Computed values

Pb4V2O4(Se2O5)(SeO3)4 (space group Fdd2) by LAK → formation energy from the elements -1.44 eV atom⁻¹
KY(TeO3)2 (space group Pnma, #62) by LDA → formation energy from the elements -2.14 eV atom⁻¹
HgF (space group I4/mmm) by r²SCANh → formation energy from the elements -1.37 eV atom⁻¹ [expt.: formation enthalpy = -485.34 kJ/mol for Hg2F2 (298 K)]
rutile MnF2 (space group P4_2/mnm, #136) by LDA → formation energy from the elements -2.25 eV atom⁻¹ [expt.: formation enthalpy = -189 kcal/mol (single crystal, 298 K)]
zinc blende ZnTe by r2SCAN → formation energy from the elements -0.57 eV atom⁻¹ [expt.: formation enthalpy = -28.1 kcal/mol, or -0.609 eV/atom (298 K)]
Tl2Te (space group C2/c, #15) by SCAN → formation energy from the elements -0.29 eV atom⁻¹ [expt.: formation enthalpy = -19.2 kcal/mol (298 K)]
Rb2AgVS4 (space group Fddd, #70) by r²SCAN+D4 → formation energy from the elements -1.12 eV atom⁻¹
stannite Cu2CdSnSe4 by r2SCAN → formation energy from the elements -0.45 eV atom⁻¹
Ba2YInSe5 (space group Cmc2_1, #36) by vdW-DF2 → formation energy from the elements -1.73 eV atom⁻¹
La4FeSb2Se10 (space group Pbcm, #57) by PBEsol → formation energy from the elements -1.29 eV atom⁻¹
ReCl3 (space group R-3m, #166) by MACE-MPA-0 (a learned potential that was trained on PBE), at its own relaxed structure and not DFT's → formation energy from the elements -0.68 eV atom⁻¹ [expt.: formation enthalpy = -264 kJ/mol (298 K)]
high-temperature GeS2 by optB88-vdW → formation energy from the elements -0.34 eV atom⁻¹ [expt.: formation enthalpy = -125 kJ/mol (at 298 K, by fluorine bomb calorimetry)]
Rb5Li6B11O22 (space group C2, #5) by BLYP → formation energy from the elements -2.46 eV atom⁻¹
antifluorite Rb2S (space group Fm-3m) by LAK → formation energy from the elements -1.24 eV atom⁻¹ [expt.: formation enthalpy = -365 kJ/mol (298 K)]
YSAG (Y3Sc2Al3O12) by rev-vdW-DF2 → formation energy from the elements -3.61 eV atom⁻¹
CeWO4Cl (space group Pc) by r2SCAN → formation energy from the elements -2.83 eV atom⁻¹
titanite-type CaSi2O5 (space group C2/c) by vdW-DF-cx → formation energy from the elements -3.00 eV atom⁻¹ [expt.: CaSi2O5 (P-1): formation enthalpy = -2483 kJ/mol (by high-temperature oxide melt calorimetry)]
KSb5S8 (space group Pc, #7) by HSE06, corrected for spin-orbit coupling → formation energy from the elements -0.42 eV atom⁻¹
KIn(TeO3)2 (space group Pnma, #62) by MS2 → formation energy from the elements -1.40 eV atom⁻¹
B2 TiOs (space group Pm-3m) by r²SCAN+rVV10, corrected for spin-orbit coupling → formation energy from the elements -0.79 eV atom⁻¹
tetragonal BiOCl (space group P4/nmm, #129) by revPBE+D3 → formation energy from the elements -1.37 eV atom⁻¹ [expt.: formation enthalpy = -87.3 kcal/mol (298 K)]
KCu3S2 (space group C2/m, #12) by r²SCANh → formation energy from the elements -0.63 eV atom⁻¹
B2 YIr by RPBE → formation energy from the elements -0.78 eV atom⁻¹ [expt.: formation enthalpy = -132 kJ/mol (powder, direct synthesis calorimetry at 1473 K)]
InSb2Se4Br (space group C2/m, #12) by PBEsol → formation energy from the elements -0.42 eV atom⁻¹